| crystal | space group | system | measured | method | remark | result |
|---|---|---|---|---|---|---|
| orthorhombic ScSbTe3 | Fddd | temperature: 300 | - | Boltzmann equation in r2SCAN | - | mean κ_lat at T = 300 K obtained by solving the phonon Boltzmann equation with r2SCAN force constants 1.36 W/(m·K); 300 K lattice thermal conductivity (LTC) in the lowest-κ direction from r2SCAN Boltzmann transport calculations 1.08 W/(m·K); lattice thermal conductivity anisotropy ratio κ_max/κ_min at 300 K (BTE, r2SCAN) 1.41; ⟨Γ/ω⟩ (phonon BTE, r2SCAN, 300 K) 2.80 %; off-diagonal share of the lattice thermal conductivity at 300 K from r2SCAN Boltzmann transport 13.02 % |
| hexagonal V5CN4 | P-6m2 | - | - | r²SCAN | the magnetic order is undecided | maximum local magnetic moment 0.19 μ_B; magnetisation μ0M 0.08 T; absolute DOS spin polarization at EF 29 %; energy change from FM to the most stable non-FM ordering 0.0 meV per magnetic atom |
| orthorhombic La2InN3 | Pnma | - | - | r²SCAN | - | bulk modulus B0 123 GPa |
| orthorhombic Li4ON2 | Immm | - | - | r²SCAN | - | crystal density 1.88 g/cm³; E_coh per atom 3.58 eV atom⁻¹; density of states at the Fermi level 0.071 per eV per atom |
| Sc4OsCl4 | C2/c | - | - | r2SCAN+rVV10 | - | elastic shear modulus 32 GPa; tensile modulus 81 GPa |
| rhombohedral YB | R-3m | - | - | phonons alone in r2SCAN, at 300 K | - | electronic mean free path ℓ at T = 300 K calculated with r²SCAN 3.1 nm |
| Cs2K2PdPtC4 | P41212 | temperature: 300 | - | Boltzmann equation in r2SCAN | - | mean κ_lat at T = 300 K obtained by solving the phonon Boltzmann equation with r2SCAN force constants 1.58 W/(m·K); 300 K lattice thermal conductivity (LTC) in the lowest-κ direction from r2SCAN Boltzmann transport calculations 0.42 W/(m·K); lattice thermal conductivity anisotropy ratio κ_max/κ_min at 300 K (BTE, r2SCAN) 5.09; mean fractional phonon linewidth ⟨Γ/ω⟩ at T = 300 K from r²SCAN 4.0 %; relative coherence contribution to the lattice thermal conductivity at 300 K (r2SCAN) 29 % |
| monoclinic Hf3Ti5N10 | C2/m | - | - | r²SCAN | - | volume 10 Å^3/atom |
| rhombohedral Zn3Al | R-3m | - | - | r²SCAN | - | formation energy from the elements 0.0 eV atom⁻¹ |
| Ti3Ru3AsP2 | P-6 | - | - | r2SCAN+rVV10 | - | magnetic moment 0.0 μB/atom |
| orthorhombic MnAlGe(1 0 0) | Imm2 | - | - | r²SCAN | - | surface energy per unit area 1.1 J m⁻² |
| orthorhombic NaRuO3 | Cmcm | - | - | r²SCAN | - | crystal density 5.20 g/cm³; decomposition energy (negative if stable) 37 meV atom⁻¹; E_coh per atom 4.55 eV atom⁻¹ |
| tetragonal YOF | P-4 | - | YOF (R-3m): formation enthalpy -1235 kJ/mol (powder, 298 K, oxide melt drop solution calorimetry) | r²SCAN | - | formation energy from the elements -4.2 eV atom⁻¹ |
| monoclinic NiAu2GeO4 | P2/m | - | - | Boltzmann equation in r2SCAN+U | - | wave-like tunneling fraction of the lattice thermal conductivity at 300 K from the Boltzmann transport equation with r2SCAN+U 0.97 %; r2SCAN+U average phonon linewidth-to-frequency ratio at 300 K 1.1 % |
| triclinic Na5Ba4SrMg5Ga5Se20 | P1 | - | - | r2SCAN, of the electrons alone, at long wavelengths | - | birefringence 0.065; index of refraction (n) 2.228 |
| triclinic Rh3Ir5Sb8Se6S2 | P1 | - | - | r²SCAN | - | crystal density 9.56 g/cm³; decomposition energy (negative if stable) 13 meV atom⁻¹; E_coh per atom 4.47 eV atom⁻¹ |